First-principles data

crystal	space group	case	functional	volume [Å^3/atom]	expt.
As2 Eu1 Pd1 Pt1	#129	(001) biaxial strain, ε = -1.5%	PBE	19.7	-
Hf4 Ta3	#44	-	PET-OMat-S (machine-learned potential)	20.6	-
Cd1 Li2 Pb1	#225	-	LDA	18.2	volume 18.71 Å³/atom (diffraction)
ordered Zr0.25Ti0.75N	#139	-	PET-OMAD-S (machine-learned potential)	10.0	-
δ-MoN	P63mc	+1.2% biaxial strain in the (0001) plane	PBE	10.3	unstrained MoN (P63mc): volume 10.01 Å³/atom (diffraction)
Ni	#225	-	optB88-vdW	10.8	volume 10.94 Å³/atom (diffraction)
Hf2TaS5Se	P3m1	+2% uniaxial strain along [1-100]	PBE+D3(BJ)	21.2	-
Co1 Cu3	#65	-	SevenNet-0 (machine-learned potential)	11.6	-
Au2 In6 Pb1	#164	-	PBEsol	25.8	-
Mo1 Ta2 Zn1	#225	-	r2SCAN	16.4	-
trigonal Se	P3221	+0.8% uniaxial strain along [11-20]	optB88-vdW	27.0	unstrained Se (P3221): volume 27.10 Å³/atom (diffraction)
Ge1 O10 Zr4	#139	P = 16 GPa	r2SCAN+rVV10	10.0	-